Computed values

According to PBE+D3(BJ), W2Mo2S3Se5 (Pm) has a calculated largest gap near EF of 0.743 eV and a calculated E_LUMO − E_HOMO of 0.743 eV.
At the DFT (PBE) level, TaNb2MoAs8 (Cm) (remark: doubtful: it includes the strain energy of another functional's geometry) shows a formation energy per atom of -0.43 eV per atom.
Measurements on Si (Fd-3m) find a surface energy of 1.23 J/m² ({111} implied). At the PET-OMat-S (machine-learned potential) level, a (001) slab of beta-tin Si (6.6 Å thick film) shows a surface energy γ of 0.80 J/m2.
At the DFT (PBE) level, IrSeTe (R3) shows a D(E) averaged from about 0.4 eV below to about 0.4 eV above EF of 0.654 states/eV per atom.
According to HSE06+D3(BJ), the In_Cd defect (next to 4 Te) in Cd2Mg2STe3 (Pmm2) (site fraction 1/8) has a calculated largest gap near EF of 1.510 eV and a largest single-site spin moment (m_max) of 0.093 μ_B.
According to DFT (PBEsol), a neutral Cs vacancy in Cs2SiF6 (Fm-3m) (36-atom cell) has a net spin magnetisation per cell of 1 μ_B and a largest single-site spin moment (m_max) of 0.044 μ_B.
At the r2SCAN meta-GGA level, a 2D sheet of NbSe2 (P63/mmc) (1L nanosheet) (remark: doubtful: it includes the strain energy of another functional's geometry) shows a formation energy per atom of -0.97 eV per atom.
At the r2SCAN meta-GGA level, Zn2Cd2Se2STe (Pmm2) shows a Zn–neighbour distance averaged over the 4 closest atoms of 2.497 angstrom.
Experiment gives ZnMgO2 (alloy, P63mc) a band gap of 4.5 eV (film). According to optB86b-vdW, a (11-20) slab of ZnMgO2 (P3m1) (9.8 Å thick film) has a calculated min. direct gap of 2.119 eV.
At the DFT (PBEsol) level, the Zr_Pb (q = 0) defect in Pb2MoZrHf2 (C2/m) (relative to the pure elements, supercell of 36 atoms) shows a formation energy E_f of 1.51 eV.
At the HSE06@PBE level, a (11-20) slab of AlGaN2 (P3m1) (4.8 Å thick film) shows a CBM depth below vacuum of 3.60 eV.
According to HSE06@PBE, AlGaInSb3 (Imm2) has a calculated bandgap energy of 0.82 eV.
According to PBE+D3(BJ), a 2D sheet of AgScP2S6 (P-31c) (1L nanosheet) has a harmonic mean of the directional hole effective masses of 0.762 m₀.
According to r2SCAN meta-GGA, a neutral Al vacancy (site 2 of 3) in GaAl3N4 (P3m1) (32-atom cell, from the pure elements) (remark: doubtful: it includes the strain energy of another functional's geometry) has a formation energy E_f of 9.44 eV.
According to DFT (PBE), Na3Cl2I (P-3m1) (under +2.4% of biaxial strain in the (0001) plane (on the ordered crystal's own axes)) has a unit cell dimension a of 4.328 angstrom and a lattice parameter c of 10.22 angstrom.
According to DFT (PBEsol), the Si_Ge (q = 0) defect (next to 2 Ge and 2 Si) in Ge2Si (Imma) (in the germanium-rich limit, using a cell of 30 atoms) has a formation energy E_f of -0.03 eV.
According to DFT (PBE), the O_i (q = 0) defect in rutile CrO2 (P42/mnm) (in the oxygen-rich limit, using a cell of 24 atoms) (remark: doubtful: it includes the strain energy of another functional's geometry) has a formation energy E_f of 3.32 eV.
At the DFT (PBE) level, Pb substituting for In (site 1 of 2) in InGa2N3 (P3m1) (1 in 6) (remark: doubtful) shows a net spin magnetisation per cell of 0.121 μ_B and a largest single-site spin moment (m_max) of 0.018 μ_B.
At the revPBE level, a (010) slab of β-Ag2Te (8.8 Å thick film) shows a work function φ of 4.49 eV.
At the HSE06 hybrid DFT level, a (11-20) slab of Ga2BAs3 (P3m1) (7.7 Å thick film) shows a CBM depth below vacuum of 3.97 eV.
At the DFT-LDA level, a 2D sheet of SnGeSSe (P21/m) (1L nanosheet) (remark: doubtful: it includes the strain energy of another functional's geometry) shows a formation energy per atom of -0.32 eV per atom.
According to DFT (PBEsol), a (10-10) slab of alpha-Co (13.0 Å thick film) has a D(E) averaged from about 0.2 eV below to about 0.2 eV above EF of 0.935 states/eV per atom, a spin polarization P close to the Fermi level of -67.12 % and a largest single-site spin moment (m_max) of 1.786 μ_B.
At the DFT (PBE) level, Sn2GeSeTe2 (P3m1) shows a formation energy per atom of -0.26 eV per atom.
According to PBE+D3(BJ), Sb4SeS5 (Cm) has an average volume per atom of 24.1 Å³/atom.
According to MS2, a (11-20) slab of GeSi4C (P3m1) (5.4 Å thick film) (remark: doubtful: it includes the strain energy of another functional's geometry) has a surface energy γ of 0.97 J/m2.
According to PET-OMat-S (machine-learned potential), ZnMgCd2S2Se2 (Fmm2) has a formation energy per atom of -0.83 eV per atom.
According to DFT (PBEsol), a (11-20) slab of AlNi (R-3m) (9.5 Å thick film) has a D(E) averaged from about 0.2 eV below to about 0.2 eV above EF of 0.588 states/eV per atom.
According to PBE+D3, a (11-20) slab of CsBrF6 (R-3) (4.0 Å thick film) (remark: doubtful: it includes the strain energy of another functional's geometry) has a surface energy γ of 0.16 J/m2.
At the PW91 level, a (11-20) slab of WP (P-6m2) (4.8 Å thick film) (remark: doubtful: it includes the strain energy of another functional's geometry) shows a surface energy γ of 2.11 J/m2.
At the PBE0 level, the Pb_Ga defect in GaInCu2O4 (P-3m1) (site fraction 1/4) (remark: doubtful) shows a net spin magnetisation per cell of 0.500 μ_B and a largest single-site spin moment (m_max) of 0.127 μ_B.
According to DFT (PBE), the Se_S defect in La2Sb2TeS (P4/nmm) (site fraction 1/4) (remark: doubtful) has a substitution energy of 0.23 eV.
At the rVV10 level, the Vac_F (q = 0) defect in rock salt KF (in the fluorine-rich limit, using a cell of 32 atoms) (remark: doubtful: it includes the strain energy of another functional's geometry) shows a formation energy E_f of 6.57 eV.